Benchmark for Cs4CdAs14 (P21/c)

### Volume
| source | value | notes |
|---|---|---|
| r²SCAN+rVV10 | 33.51 Å³/atom | calculated |
| expt. | 33.59 Å³/atom | 200 K, diffraction |